First-principles data

We ran PBE+D3(BJ) on ReS2Se2W in Pm, no. 6 and found that its formation energy from the elements is -0.53 eV/atom.
We ran DFT-LDA on Se in Pm-3m, no. 221 (+3.6% biaxial strain in the (001) plane) and found that its density of states N(E) averaged over approximately EF ± 0.2 eV is 0.540 states/eV per atom.
We ran DFT (PBE) on BInN4Sc2 in I-4m2, no. 119 and found that its formation energy from the elements is -0.45 eV/atom.
When ordered Sn0.5Ge0.5O2 in P321, no. 150 (on the lattice of SnSiO4) is calculated with DFT (r2SCAN), the CBM effective mass is 0.44 m₀.
We ran PBE0@PBE on ordered W0.5Mo0.5Se2 in P-6m2, no. 187 and found that its calculated VBM–CBM gap is 1.86 eV. As measured, W0.5Mo0.5Se2 (monolayer, P63/mmc) has an optical gap of 1.57 eV (monolayer, 300 K, photoluminescence).
We ran DFT-LDA on AlAs2Ga2P in I-4m2, no. 119 and found that its CBM effective mass is 0.09 m₀.
We ran optB88-vdW on hexagonal BN and found that its average volume per atom is 9.1 A^3/atom. Experimentally, BN (P63/mmc) has a volume of 9.04 Å³/atom (diffraction).
We ran HSE06@PBE on S2SeTe3Zn6 in P31m, no. 157 (-0.8% biaxial strain in the (0001) plane) and found that its calculated smallest valence-to-conduction band gap at the same k-point is 1.181 eV.
We ran DFT-LDA on CuBiTe2 in P3m1 and found that its average volume per atom is 31.4 A^3/atom.
When CdMg2O4Zn in R3m, no. 160 is calculated with SevenNet-l3i5 (machine-learned potential), the average volume per atom is 10.7 A^3/atom.
We ran DFT (r2SCAN) on AuN3Si2 in Cmc2_1, no. 36 (+1.2% biaxial strain in the (100) plane) (remark: doubtful) and found that its mh* (harmonic average over directions) is 1.253 m₀.
When N6Nb5Ta in P-62m, no. 189 is calculated with DFT-LDA, the density of states N(E) averaged over approximately EF ± 0.4 eV is 0.207 states/eV per atom.